First-principles data

[PBE0@PBE] wurtzite BAs: calculated band gap Eg = 2.43 eV; vs measured: BAs (zincblende, F-43m): band gap 1.82 eV
[PBEsol] Ti4CrAlN2 (space group P-6m2), +0.5% uniaxial strain along [0001]: calculated band gap Eg = 0.00 eV
[GW (G0W0@PBEsol)] wurtzite GaP, uniaxial ε_[112̄0] = +2.4%, ε⊥ = 0: calculated band gap Eg = 1.71 eV; vs measured: GaP (P63mc): band gap 2.19 eV (nanostructure, film, 10 K, photoluminescence excitation)
[PBEsol] TaVO₄ (space group No. 65), using the TaNbO₄ cell parameters: calculated band gap Eg = 0.00 eV
[PBEsol] Na2LiSc3S6 (space group P2/m) (remark: doubtful: the gap is so narrow that the bands may be crossed or inverted): calculated band gap Eg = 0.03 eV
[PBEsol] In₅Al₂P₂As₅ (space group No. 160), uniaxial strain ε = +2% along [0001] (remark: doubtful: the gap is so narrow that the bands may be crossed or inverted): calculated band gap Eg = 0.04 eV
[LDA] CdS (space group No. 194), at a pressure of 3 GPa: calculated band gap Eg = 0.42 eV; vs measured: CdS (wurtzite, P63mc) at ambient pressure: band gap 2.42 eV (at Γ)
[r2SCAN] Cs₄As₃Cl₃ (space group No. 8), under biaxial strain of +1% in the (001) plane: calculated band gap Eg = 0.57 eV
[LDA] InNaO (space group P4/mmm), -1.2% biaxial strain in the (001) plane: calculated band gap Eg = 0.00 eV
[HSE06@PBE] Al₃InAs₄ (space group No. 215), uniaxial strain ε = -0.5% along [110]: calculated band gap Eg = 1.88 eV
[GW (G0W0@PBE)] NaAgCl₂ (space group No. 123): calculated band gap Eg = 2.92 eV
[PBEsol] NbWIr₆ (space group No. 187), uniaxial strain ε = -2% along [0001]: calculated band gap Eg = 0.00 eV
[PBE] T′-Pr₂CuO₄: calculated band gap Eg = 0.00 eV
[PBEsol] h-MgO (space group No. 194): calculated band gap Eg = 3.27 eV; vs measured: MgO (Fm-3m): band gap 7.83 eV
[HSE06@PBE] Y₃GaN₄ (space group No. 156): calculated band gap Eg = 1.65 eV
[rSCAN] NaPb (space group No. 123): calculated band gap Eg = 0.00 eV
[PBEsol+D3(BJ)] Al₂S₃ (space group No. 146): calculated band gap Eg = 1.84 eV; vs measured: Al2S3 (wurtzite): band gap 4.1 eV (298 K)
[PBE0@PBE] AgGaSeS (space group No. 24): calculated band gap Eg = 2.51 eV; vs measured: AgGaSeS (alloy, I-42d): band gap 2.33 eV (nanostructure, UV-vis absorption edge extrapolation)
[PBEsol] low quartz (SiO₂), uniaxial strain ε = -1.5% along [11̄00]: calculated band gap Eg = 5.72 eV; vs measured: unstrained SiO2 (quartz, P3121): band gap 9.0 eV (approximate)
[LDA] Te (space group No. 221), uniaxial ε_[110] = -3%, ε⊥ = 0: calculated band gap Eg = 0.00 eV; vs measured: unstrained Te (trigonal): band gap 0.33 eV (300 K, direct)
[PBEsol] HfTiO₄ (space group No. 115), at a pressure of 20 GPa: calculated band gap Eg = 2.38 eV; vs measured: HfTiO4 (orthorhombic, Pbcn): optical gap 3.42 eV (nanostructure, nanocrystalline sputtered film, allowed indirect transition, optical transmission)
[PBE+D3(BJ)] Zr₂Pt₃S₂Se₈ (space group No. 164): calculated band gap Eg = 0.00 eV
[GLLB-SC] SrCaTi₂O₆ (space group No. 65), +2% biaxial strain in (001), no Poisson relaxation: calculated band gap Eg = 3.84 eV
[HSE06] KBr (space group Pm-3m), on the lattice of TlBr: calculated band gap Eg = 5.04 eV; vs measured: unstrained KBr (Fm-3m): band gap 7.4 eV